Calculated properties

Nitrogen-site selenium (site 5 of 5) in In₄AlN₅ (R3m) (site fraction 1/15) was studied in HSE06, where its theoretical largest spacing between adjacent energy levels near the Fermi level equals 0.588 eV and its theoretical HOMO-LUMO energy gap ΔE_HL equals 0.000 eV. Rb5AgSb2 (R-3m) was studied in DD-RSH-CAM, where its theoretical largest spacing between adjacent energy levels near the Fermi level equals 1.407 eV and its theoretical HOMO-LUMO energy gap ΔE_HL equals 1.407 eV. Within HSE06, α-cristobalite GeO2 (P41212) is found to have a theoretical largest spacing between adjacent energy levels near the Fermi level of 5.465 eV and a theoretical HOMO-LUMO energy gap ΔE_HL of 5.465 eV. Experimentally, GeO2 (rutile, P42/mnm) has a band gap of 4.6 eV (single crystal, spectroscopic ellipsometry). Within HSE06, tantalum-site platinum in M-type gadolinium tantalate (site fraction 1/4) is found to have a theoretical largest spacing between adjacent energy levels near the Fermi level of 1.945 eV, a theoretical HOMO-LUMO energy gap ΔE_HL of 1.453 eV, a total magnetic moment per cell of 29 μB and a maximum site-projected spin moment of 6.943 μB.